Computed values

When VFeCoGa (#216) ([001] axis strained by +1.6%, remaining dimensions unchanged) is calculated with WC, the DOS near E_F (about ±0.2 eV) is 0.799 states/eV per atom, the average v_F is 1.469 10⁵ m/s, the spin polarization ratio near the Fermi energy is 83.24 % and the maximum atom-resolved spin moment is 0.560 μ_B.
We ran PBEsol on Zr6C2O (P42/mnm) (on the lattice of Ti6C2O) and found that its DOS near E_F (about ±0.4 eV) is 0.505 states/eV per atom.
We ran r2SCAN on BaCu2O2 (#141) (+3% strain applied along the [001] axis) and found that its atomic volume is 16.6 Å3/atom. Measurements on unstrained BaCu2O2 (I41/amd) find a volume of 16.48 Å³/atom (diffraction).
We ran r2SCAN on MgZn3S3Te (#156) and found that its atomic volume is 22.5 Å3/atom.
We ran PET-OMat-S (machine-learned potential) on Zr4WMn5 (P4/mmm) and found that its lowest q = 0 optical phonon frequency ν_opt (minus sign if imaginary) is 43.62 1/cm.
When C16H22S8 (#2) is calculated with r²SCAN+D3(BJ) (remark: without LO-TO splitting), the highest Γ-point phonon frequency is 3143 1/cm.
We ran r2SCAN on Rb2ZnPo2 (#72) and found that its cell parameter a is 7.715 Å, its b-axis lattice constant is 14.96 Å, its cell parameter along the c axis is 7.267 Å, its volumetric mass density is 5.181 g/cc and its mean nearest-neighbour distance is 3.156 Å.
We ran HSE12 on PtZn3 (#139) and found that its atomic volume is 14.2 Å3/atom.
We ran PBEsol on SnCd2STe2 (#44) and found that its formation energy from the elements is -0.32 eV atom⁻¹.
When TiSHCl (#160) is calculated with TM, the electron band mass is 1.64 m_e.
When SrRuFeO6 (#163) (biaxially strained by -4.5% in the (0001) plane) is calculated with AM05, the net magnetization is 0.42 Bohr magnetons per atom.
We ran HSE06 on IrNiCu2Ag3 (Cm) and found that its formation energy from the elements is 0.30 eV atom⁻¹.
When TaMo3Ru10Co2 (I4/mmm) is calculated with r2SCAN, the cell parameter a is 5.395 Å, the cell parameter along the c axis is 15.12 Å, the volumetric mass density is 12.05 g/cc, the mean nearest-neighbour distance is 2.644 Å, the minimum distance from Ru to its nearest neighbors is 2.624 Å and the longest Ru bond length in the first coordination shell is 2.753 Å.
We ran LDA on Cd2SnS3 (#12) (Immm ordering) and found that its calculated energy gap is 0.00 eV.
We ran PET-OMat-S (machine-learned potential) on Co3Ag4Cu (#10) (biaxially strained by +1.5% in the (001) plane) and found that its total energy per atom referenced to zero strain is 3.687 meV/atom and its average in-plane stress (σ_xx + σ_yy)/2 (tensile > 0) is 2.580 GPa.
We ran PBEsol on Cr6FeNi5 (#71) and found that its formation energy from the elements is 0.30 eV atom⁻¹.